Computed values

Ni5Al3Si2 [I4/m, no. 87] by DFT (PBE) => compression modulus 174 GPa
LiAg3Te2 [P-1] by r²SCAN+rVV10 => compression modulus 49 GPa
NbBeB [P-6m2, no. 187] by DFT (r2SCAN) => compression modulus 235 GPa
TiNbGaC [R-3m, no. 166] by DFT (r2SCAN) => compression modulus 162 GPa
TlMn3AlO8 [R-3m, no. 166] by r²SCAN+rVV10 => compression modulus 67 GPa
LaCoNiB2 [I-4m2, no. 119] by DFT (r2SCAN) => compression modulus 142 GPa
Sr2CoO2Br2 [I4/mmm] by r²SCAN+rVV10 => compression modulus 51 GPa
Na2SrHgP2 [Pmc21, no. 26] by r²SCAN+rVV10 => compression modulus 44 GPa
CsLuGeS4 [R-3, no. 148] by r²SCAN+rVV10 => compression modulus 30 GPa
MoN [P63/mmc, no. 194] by DFT (r2SCAN) => compression modulus 370 GPa [experiment: MoN (hexagonal delta, P63mc): bulk modulus = 335 GPa (powder, synchrotron XRD in diamond-anvil cell)]
SrNiAs [P63/mmc, no. 194] by DFT (r2SCAN) => compression modulus 74 GPa
LaPtGa [P-62m, no. 189] by DFT (r2SCAN) => compression modulus 97 GPa
MgO [Fm-3m], no spin by DFT (r2SCAN) => compression modulus 167 GPa [experiment: MgO (periclase, Fm-3m): bulk modulus = 162.8 GPa (298 K, adiabatic, Voigt-Reuss-Hill average)]
ArThSn2O4 [P4/mmm, no. 123] by r²SCAN+rVV10 => compression modulus 28 GPa
V2Re3Ru2Al3 [P4mm, no. 99], spin-paired calculation by DFT (r2SCAN) => compression modulus 245 GPa
Tl2BaTe2 [R-3m, no. 166] by r²SCAN+rVV10 => compression modulus 25 GPa